compound	space group	system	expt.	theory	remark	result
olivine-type MgAl$_2$S$_4$	-	(010) biaxial strain, ε$_∥$ = +2.25%, ε$_⊥$ = 0	-	DFT-PBEsol	-	average nearest-neighbor distance 2.341 Å; min. S–1NN distance 2.255 Å; maximum first-shell bond length around sulfur 2.661 Å
As$_2$GaN$_3$	P3m1, No. 156	-	-	DFT (r2SCAN)	without LO-TO splitting	maximum zone-center phonon frequency (no LO-TO splitting) 836 cm-1
Ba2TiNbO6	P4/mmm	+2% biaxial strain in the (001) plane	-	DFT-PBE	-	DOS within ~0.2 eV of E$_F$ 0.229 states/eV per atom; strain-induced change in total energy 10.42 meV per atom; average in-plane stress (tensile positive) 6.094 GPa
ordered AlTe$_{0.25}$Se$_{0.25}$S$_{0.5}$	P3m1	+1.5% (0001) biaxial strain	-	PBE+D3(BJ)	-	ε$_{zz}$ (z normal to the (0001) plane) -0.911 %
MoSSe	P-6m2, No. 187	+3.6% [1-100]/[11-20] shear strain	-	SevenNet-0+D3(BJ) (machine-learned potential)	-	strain-induced change in total energy 2.923 meV per atom; shearing stress (τ) 1.405 GPa
MgZnO$_2$	P4/mmm, No. 123	uniaxial [100] strain of -3%	-	DFT-PBE	-	cell volume per atom 9.8 Å³ per atom
SnSiO$_4$	P-3m1, No. 164	-	-	RPBE	-	formation enthalpy -1.75 eV per atom
ScBiAl$_2$O$_6$	R3, No. 146	-	-	DFT-PBE	-	formation enthalpy -2.57 eV per atom
MnGa$_2$SnO$_6$	P-6m2, No. 187	-	-	DFT-PBEsol	-	DOS within ~0.2 eV of E$_F$ 0.194 states/eV per atom; spin polarisation of the electronic states near the Fermi level -6.94 %; maximum site-projected spin moment 3.345 μ_B
ZrMoO$_4$	P2$_1$, No. 4	uniaxial [001] strain of +3%	-	DFT-PBEsol	-	cell volume per atom 11.0 Å³ per atom
Li$_2$CaSiO$_4$	I-42m, No. 121	pressure: 5 GPa	-	DFT-PBEsol	-	relative volume change -4.665 %
15R-ZnS	-	pressure: 6 GPa	ZnS (15-layer polytype, R3m) at ambient pressure: volume 19.85 Å³/atom (diffraction)	PET-OMat-S+D3(BJ) (machine-learned potential)	-	cell volume per atom 18.2 Å³ per atom
Fe$_2$Co$_2$N	P4/mmm, No. 123	(001) in-plane biaxial strain of +0.8%	-	DFT-PBE	-	cell volume per atom 10.7 Å³ per atom
TaWMoP3	P3m1	-	-	DFT-PBE	doubtful: it includes the strain energy of another functional's geometry	formation enthalpy -0.66 eV per atom
TiHfO$_4$	F-43m, No. 216	-	-	hybrid DFT (HSE06)	-	calculated E$_g$^dir 5.596 eV
NaBiHf$_2$O$_6$	Fm-3m, No. 225	-	-	SevenNet-l3i5 (machine-learned potential)	-	formation enthalpy -2.53 eV per atom